Formula & Symmetry & System & Method & Result & experiment \\
\hline
Co2 Ir1 Ni1 & P2$_1$/m & - & r²SCAN & mean density of states in a window of roughly ±0.2 eV centred on E$_F$ 0.893 states/eV per atom; DOS spin polarization near E$_F$ -43.52 %; max. atomic spin moment m$_s$ 1.962 Bohr magnetons & - \\
In4N2PSb & Cm & +1% biaxial strain in the (001) plane & r²SCAN+SOC & mean density of states in a window of roughly ±0.2 eV centred on E$_F$ 0.175 states/eV per atom & - \\
Cu1 Li2 Na1 Se4 Ti1 & P-42m & under 2 GPa & PBE & volume 23.6 Å³ per atom & - \\
SnGe & F-43m & - & GFN1-xTB (tight binding) & Voigt–Reuss–Hill shear modulus 22.31 GPa; Young's modulus (Voigt–Reuss–Hill average) 60.06 GPa; elastic constant C$_{11}$ 86.21 GPa; elastic constant C$_{12}$ 54.32 GPa; elastic constant C$_{44}$ 27.94 GPa; Poisson's ratio from the Hill-averaged bulk and shear moduli 0.346 & - \\
CaOsO2S & P4/mmm & - & AM05 & mean density of states in a window of roughly ±0.2 eV centred on E$_F$ 0.419 states/eV per atom & - \\
rock-salt NiH & - & - & PBEsol & incompressibility 224 GPa & bulk modulus = 191 GPa (gamma2, fcc metal lattice with octahedral H (rocksalt), powder, 300 K, x-ray diffraction equation of state) \\
C1 Ge3 Si3 Sn1 & Pm & - & r²SCAN & lattice parameter a 6.625 Å; lattice parameter b 3.780 Å; unit cell dimension c 6.717 Å; crystallographic density D$_x$ 4.527 g cm⁻³; average nearest-neighbor distance ⟨d$_{NN}$⟩ 2.207 Å; ∠(a, c) of the conventional cell 109.3 ° & - \\
ordered Hf$_{0.5}$Zr$_{0.5}$N & P-6m2 & -3% biaxial strain parallel to (11-20) & PBE & lattice parameter a 3.115 Å; unit cell dimension c 5.305 Å; crystallographic density D$_x$ 10.84 g cm⁻³; average nearest-neighbor distance ⟨d$_{NN}$⟩ 2.209 Å; d$_{min}$(Zr–first shell) 2.228 Å; d$_{max}$ from Zr to its first coordination shell 2.281 Å & - \\
O5 Sb1 Ta1 & Pm & - & RPBE & calculated minimum direct energy gap 2.134 eV & - \\
Ge6 Hf4 Ni7 & Im-3m & +4.5% biaxial strain parallel to (001), zero out-of-plane strain & LDA & mean density of states in a window of roughly ±0.4 eV centred on E$_F$ 0.756 states/eV per atom & - \\
Mg1 N1 Sb1 Si1 & P3m1 & -2% strain applied along the [0001] axis & PBEsol & lattice parameter a 3.764 Å; unit cell dimension c 6.284 Å; crystallographic density D$_x$ 4.053 g cm⁻³; average nearest-neighbor distance ⟨d$_{NN}$⟩ 2.037 Å; d$_{min}$(N–first shell) 1.704 Å; d$_{max}$ from N to its first coordination shell 1.704 Å & - \\
ordered Cd$_{0.8}$Hg$_{0.2}$Te & R3m & -1.6% biaxial strain parallel to (0001) & Stillinger-Weber (force field) & volume 33.3 Å³ per atom & - \\